DFT results

At the GGA-PBE level, orthorhombic Y5Co4Si6 (Immm) shows a lattice parameter along the a axis of 4.066 Å, a unit-cell parameter b of 9.387 Å and a c of 13.84 Å.

At the GGA-PBEsol level, Al2NP (P3m1) (-2.4% biaxial strain in the (0001) plane) shows a lattice parameter along the a axis of 3.377 Å, a density of 2.841 g/cc, an average distance from each atom to its closest neighbor of 2.012 Å, a longest N bond length in the first coordination shell of 2.013 Å and a lattice strain perpendicular to the (0001) planes of 1.559 %.

At the GGA-PBE level, Ga7P4As2Sb (R3m) (-1.5% uniaxial strain along [0001]) shows a lattice parameter along the a axis of 4.024 Å, a c of 67.91 Å, a density of 4.622 g/cc, an average distance from each atom to its closest neighbor of 2.409 Å, a minimum first-shell distance around Sb of 2.564 Å and a longest Sb bond length in the first coordination shell of 2.649 Å.

According to GGA-PBE, Rb2PbMgBr6 (P4/mmm) (at 1.5 GPa) has a lattice parameter along the a axis of 5.660 Å, a c of 11.00 Å, a density of 4.156 g/cc, an average distance from each atom to its closest neighbor of 2.931 Å and a mean distance d_avg of the 2 nearest atoms from the Mg site of 2.534 Å.

At the GGA-PBEsol level, tetragonal FeNi2Ge (P4/mmm) (+2% biaxial strain in the (001) plane) (remark: not the ground state) shows a lattice parameter along the a axis of 3.601 Å, a c of 3.517 Å, a density of 8.951 g/cc, an average distance from each atom to its closest neighbor of 2.517 Å, a minimum first-shell distance around Ni of 2.517 Å and a longest Ni bond length in the first coordination shell of 2.546 Å.

According to GGA-PBE, trigonal TaSiC2 (P3m1) (+0.5% biaxial strain in the (0001) plane) has a lattice parameter along the a axis of 3.243 Å, a c of 16.43 Å, a density of 7.758 g/cc, an average distance from each atom to its closest neighbor of 1.977 Å, a minimum first-shell distance around Ta of 2.030 Å and a longest Ta bond length in the first coordination shell of 2.168 Å.

At the GGA-PBEsol level, cubic K2CuSbCl6 (Fm-3m) shows a lattice parameter along the a axis of 10.14 Å, a density of 3.035 g/cc and an average distance from each atom to its closest neighbor of 2.685 Å.

According to GGA-PBE, GaAlO3 (Cm) (+0.5% biaxial strain in the (001) plane) has a lattice parameter along the a axis of 12.25 Å, a unit-cell parameter b of 3.026 Å, a c of 5.779 Å, a density of 4.624 g/cc, an average distance from each atom to its closest neighbor of 1.845 Å and a minimum first-shell distance around O of 1.791 Å.

At the GGA-PBE level, CsCl-type ruthenium aluminide (at 2.5 GPa) shows a lattice parameter along the a axis of 2.991 Å, a density of 7.944 g/cc, an average distance from each atom to its closest neighbor of 2.591 Å, a minimum first-shell distance around Al of 2.591 Å, a longest Al bond length in the first coordination shell of 2.591 Å and a volume change of -1.186 %. Measurements on RuAl (Pm-3m) at ambient pressure find a = 2.992 Å (quoted from Fleischer et al.). Measurements on RuAl (B2, Pm-3m) at ambient pressure find a density of 7.95 g/cm³.

According to GGA-PBE, monoclinic ordered CdS0.75Se0.25 (Cm) (-1.5% biaxial strain in the (001) plane) has a lattice parameter along the a axis of 15.43 Å, a unit-cell parameter b of 4.183 Å, a c of 7.418 Å, a density of 4.867 g/cc, an average distance from each atom to its closest neighbor of 2.571 Å and a minimum first-shell distance around S of 2.554 Å.

At the GGA-PBE level, L10 NiFe (P4/mmm) (at 10 GPa) shows a lattice parameter along the a axis of 2.474 Å, a c of 3.539 Å, a density of 8.781 g/cc, an average distance from each atom to its closest neighbor of 2.474 Å, a minimum first-shell distance around Fe of 2.474 Å and a longest Fe bond length in the first coordination shell of 2.488 Å. In the lab, NiFe (tetrataenite, P4/mmm) at ambient pressure shows a density of 8.28 g/cm³. In the lab, NiFe (tetrataenite, tetraauricupride type, P4/mmm) at ambient pressure shows a = 2.533, c = 3.582 Å (primitive tetragonal cell, Z=1).

According to PBE+D3(BJ), trigonal ordered NbSSe0.5Te0.5 (P3m1) (P3m1 order with 23% unlike pairs) has a lattice parameter along the a axis of 3.393 Å, a c of 12.46 Å, a density of 6.104 g/cc and an average distance from each atom to its closest neighbor of 2.561 Å.

According to GGA-PBEsol, orthorhombic Sn3S2Se (Immm) (-2% biaxial strain in the (100) plane) has a lattice parameter along the a axis of 4.170 Å, a unit-cell parameter b of 5.698 Å, a c of 12.06 Å, a density of 5.788 g/cc, an average distance from each atom to its closest neighbor of 2.850 Å and a minimum first-shell distance around S of 2.851 Å.

At the r²SCAN level, orthorhombic Ru3Ir5 (Amm2) (-1.2% biaxial strain in the (001) plane) shows a lattice parameter along the a axis of 4.295 Å, a unit-cell parameter b of 5.391 Å, a c of 9.544 Å, a density of 19.00 g/cc, an average distance from each atom to its closest neighbor of 2.658 Å and a minimum first-shell distance around Ir of 2.657 Å.

At the r²SCAN level, Au3Ag2In2Sn3 (Pm) (at 6 GPa) shows a lattice parameter along the a axis of 5.697 Å, a unit-cell parameter b of 3.938 Å, a c of 9.875 Å, a density of 10.96 g/cc, an average distance from each atom to its closest neighbor of 2.806 Å and a minimum first-shell distance around Sn of 2.739 Å.

At the GGA-PBEsol level, orthorhombic InCuO (Cmme) shows a lattice parameter along the a axis of 5.923 Å, a unit-cell parameter b of 8.527 Å, a density of 6.410 g/cc and an average distance from each atom to its closest neighbor of 1.988 Å.

According to GGA-PBEsol, hexagonal Ti2InN (P63/mmc) (at 9 GPa) has a lattice parameter along the a axis of 2.997 Å, a c of 13.69 Å, a density of 7.006 g/cc, an average distance from each atom to its closest neighbor of 2.263 Å, a minimum first-shell distance around N of 2.054 Å and a longest N bond length in the first coordination shell of 2.054 Å. Measurements on Ti2InN (P63/mmc) at ambient pressure find a density of 6.54 g/cm³ (theoretical density from lattice parameters). Measurements on Ti2InN (hexagonal, P63/mmc) at ambient pressure find a = 3.07, c = 13.97 Å.

According to GGA-PBEsol, orthorhombic Ba3HfTi2O9 (Cmm2) has a lattice parameter along the a axis of 5.673 Å, a unit-cell parameter b of 17.02 Å, a c of 4.113 Å, a density of 6.941 g/cc and an average distance from each atom to its closest neighbor of 2.107 Å.

At the PBE+U level, orthorhombic NaMnGeO4 (Cmcm) shows a lattice parameter along the a axis of 5.636 Å, a unit-cell parameter b of 8.672 Å and a c of 6.858 Å.

According to GGA-PBE, orthorhombic ZrTaSi2 (Pmmm) (at 8 GPa) has a lattice parameter along the a axis of 3.696 Å, a unit-cell parameter b of 3.767 Å, a c of 4.624 Å, a density of 8.469 g/cc, an average distance from each atom to its closest neighbor of 2.639 Å and a minimum first-shell distance around Ta of 2.639 Å.

At the GGA-PBEsol level, FePdNi6 (P4/mmm) (+1.5% biaxial strain in the (001) plane) shows a lattice parameter along the a axis of 3.595 Å, a c of 6.920 Å, a density of 9.553 g/cc, an average distance from each atom to its closest neighbor of 2.467 Å, a minimum first-shell distance around Ni of 2.443 Å and a longest Ni bond length in the first coordination shell of 2.548 Å.

According to GGA-PBEsol, NaLaTi2O6 (P4/mmm) has a lattice parameter along the a axis of 3.851 Å, a c of 7.793 Å, a density of 5.082 g/cc, an average distance from each atom to its closest neighbor of 2.077 Å, a minimum first-shell distance around Na of 2.723 Å and a longest Na bond length in the first coordination shell of 2.840 Å.

At the GGA-PBE level, rhombohedral lutetium tantalate (R-3m) shows a lattice parameter along the a axis of 3.664 Å, a c of 17.44 Å, a density of 10.31 g/cc and an average distance from each atom to its closest neighbor of 2.112 Å. As measured, LuTaO4 (phase not stated) has a density of 9.75 g/cm³.

According to GGA-PBEsol, tetragonal ordered Ta1.5Nb0.5O5 (P4mm) has a lattice parameter along the a axis of 5.245 Å, a c of 9.591 Å, a density of 5.007 g/cc and an average distance from each atom to its closest neighbor of 1.906 Å.

According to r²SCAN, tetragonal ordered SrZr0.5Ti0.5O3 (I4/m) (+1% uniaxial strain along [001]) has a lattice parameter along the a axis of 5.626 Å, a c of 8.186 Å, a density of 5.259 g/cc, an average distance from each atom to its closest neighbor of 2.110 Å, a minimum first-shell distance around Ti of 1.959 Å and a longest Ti bond length in the first coordination shell of 1.991 Å.

At the GGA-PBEsol level, rhombohedral Li5NCl2 (R-3m) (at 6 GPa) shows a lattice parameter along the a axis of 3.482 Å, a c of 27.01 Å, a density of 2.101 g/cc and an average distance from each atom to its closest neighbor of 2.102 Å.

At the GGA-PBEsol level, hexagonal TiRuPb (P-62m) (at 2 GPa) shows a lattice parameter along the a axis of 6.882 Å, a c of 3.927 Å, a density of 11.01 g/cc and an average distance from each atom to its closest neighbor of 2.688 Å.

According to r²SCAN, SrPd2Ge2 (I4/mmm) has a lattice parameter along the a axis of 4.398 Å, a c of 10.31 Å, a density of 7.422 g/cc and an average distance from each atom to its closest neighbor of 2.696 Å. When SrPd2Ge2 (I4/mmm) is measured, a = 4.42, c = 10.104 Å (powder XRD).

At the GGA-PBEsol level, orthorhombic scandium monogermanide (Cmcm) (+1% biaxial strain in the (100) plane) shows a lattice parameter along the a axis of 3.942 Å, a unit-cell parameter b of 10.11 Å, a c of 3.779 Å, a density of 5.186 g/cc, an average distance from each atom to its closest neighbor of 2.692 Å and a minimum first-shell distance around Sc of 2.763 Å. Experiment gives ScGe (Cmcm) a = 4.007, b = 10.06, c = 3.762 Å (powder, diffraction, on the paper's own axes).

According to r²SCAN, SnGeSi6 (Amm2) (-0.8% uniaxial strain along [010]) has a lattice parameter along the a axis of 3.961 Å, a unit-cell parameter b of 7.868 Å, a c of 11.26 Å, a density of 3.404 g/cc, an average distance from each atom to its closest neighbor of 2.389 Å and a minimum first-shell distance around Sn of 2.515 Å.

At the GGA-PBE level, tetragonal Cd3STe2 (I-4m2) shows a lattice parameter along the a axis of 4.520 Å, a c of 18.96 Å, a density of 5.355 g/cc, an average distance from each atom to its closest neighbor of 2.727 Å, a minimum first-shell distance around S of 2.625 Å and a longest S bond length in the first coordination shell of 2.625 Å.

At the GGA-PBEsol level, hexagonal Sr5Bi3 (P63/mcm) shows a lattice parameter along the a axis of 9.641 Å, a c of 7.409 Å, a density of 5.931 g/cc, an average distance from each atom to its closest neighbor of 3.360 Å, a minimum first-shell distance around Bi of 3.311 Å and a longest Bi bond length in the first coordination shell of 4.260 Å. In experiments on it, a = 9.63, c = 7.67 Å (Mn5Si3 type) and the density is 5.77 g/cm³ (Mn5Si3 type, X-ray diffraction).